Mg(ClO4)2 (P21/c): calculated and measured properties

Formation energy
- calculated, r²SCAN+rVV10: -0.592 eV/atom
- calculated, r2SCAN: -0.528 eV/atom
- measured: -588.3 kJ/mol, or -0.5543 eV/atom (formation enthalpy, 298 K)
- measured: -135.97 kcal/mol, or -0.53602 eV/atom (formation enthalpy, 298 K)
- measured: -568.62 kJ/mol, or -0.53576 eV/atom (formation enthalpy, 298 K)
- measured: -134.49 kcal/mol, or -0.53019 eV/atom (formation enthalpy, solution calorimetry)

Volume
- calculated, r²SCAN+rVV10: 12.46 Å³/atom
- calculated, r2SCAN: 12.86 Å³/atom
- measured: 12.82 Å³/atom (296 K, diffraction)

Density
- calculated, r²SCAN+rVV10: 2.7 g/cm³
- calculated, r2SCAN: 2.62 g/cm³
- measured: 2.6 g/cm³ (given as specific gravity)